First-principles data

SevenNet-0 (machine-learned potential) gives V₂GaC (space group P6₃/mmc, hexagonal) (-1.5% (0001) biaxial strain) a lowest optical phonon frequency at Γ (imaginary shown as negative) of 57.80 cm^-1.
SevenNet-0+D3(BJ) (machine-learned potential) predicts that GaBrI₂ (space group P1̄, triclinic) (pressurized to 4 GPa) has a mean atomic volume of 30.5 A^3/atom.
DFT (r2SCAN) predicts that AgSn₂Br₅ (space group C2/c, monoclinic) (remark: without LO-TO splitting) has a maximum zone-center phonon frequency (no LO-TO splitting) of 176 cm^-1.
DFT (PBEsol) predicts that MgHfO₃ (magnesium hafnate) (space group R3̄, rhombohedral) (remark: doubtful: two programs disagree under PBEsol) has a formation energy of -3.19 eV/atom.
DFT (PBEsol) predicts that CdZnAl4O8 (space group R3m) (remark: doubtful) has a reciprocal of the direction-averaged inverse hole effective mass of 2.027 m₀.
SevenNet-0 (machine-learned potential) gives LaY₂HfO (space group P4/mmm, tetragonal) (remark: doubtful: it relaxed to a cell whose proportions differ from the given one's by over 8%; without LO-TO splitting) a maximum zone-center phonon frequency (no LO-TO splitting) of 154 cm^-1.
hybrid DFT (HSE06) predicts that MgZn2O3 (space group I-4m2) (at 5 GPa) has a calculated Eg of 3.27 eV. When MgZn2O3 (alloy, P63mc) is measured, the band gap is 3.99 eV (film, optical transmission).
evGW0@r²SCAN gives Mg₃BeN₂O (space group P4/mmm, tetragonal) a calculated smallest direct gap of 3.353 eV.
DFT (r2SCAN) predicts that LaCoAl₄Ge₂ (space group R3̄m, rhombohedral) has a ρ_calc of 4.826 g cm⁻³, a nearest-neighbor distance averaged over all atoms of 2.536 Å, an a of 4.097 Å, a unit-cell edge length c of 32.02 Å and a mean distance d_avg of the 8 nearest atoms from the Co site of 2.447 Å.
DFT (r2SCAN) predicts that Pb₂CuAuO₄ (space group P4/mmm, tetragonal) (same cell size and shape as Ba₂CuAuO₄) (remark: without LO-TO splitting) has a maximum zone-center phonon frequency (no LO-TO splitting) of 585 cm^-1.
DFT (r2SCAN) gives Cs4Na2PAs (space group P-6m2) a mean atomic volume of 39.9 A^3/atom.
PET-OMat-S (machine-learned potential) gives In3Al2P5 (space group I-4m2) a mean atomic volume of 24.0 A^3/atom.
DFT (r2SCAN) predicts that Be₂Mg₂Se₃Te (space group R3m, rhombohedral) has an a of 3.990 Å, a unit-cell edge length c of 40.31 Å, a ρ_calc of 3.865 g cm⁻³, a nearest-neighbor distance averaged over all atoms of 2.374 Å, a shortest Te–neighbor distance in the first coordination shell of 2.671 Å and a longest Te bond length in the first coordination shell of 2.744 Å.
DFT (r2SCAN) gives In₂Al₄P₅Sb (space group P3m1, trigonal) a lowest optical phonon frequency at Γ (imaginary shown as negative) of 38.91 cm^-1, an orientation-averaged phonon thermal conductivity at 300 K of 23.81 W/(m K), a basal-plane (⊥ c) lattice thermal conductivity at T = 300 K of 30.11 W/(m K) and an average lattice thermal conductivity of the isotopically pure crystal at 300 K of 23.93 W/(m K).
DFT (r2SCAN) gives CaMg₂P₂O₈ (space group P3̄, trigonal) a ρ_calc of 2.663 g cm⁻³, a nearest-neighbor distance averaged over all atoms of 1.651 Å, an a of 5.150 Å, a unit-cell edge length c of 7.564 Å and a mean distance d_avg of the 6 nearest atoms from the Ca site of 2.400 Å.
hybrid DFT (HSE06) gives CoRh₂Pt (space group I4̄m2, tetragonal) a net magnetic moment μ of 0.96 μ_B/atom.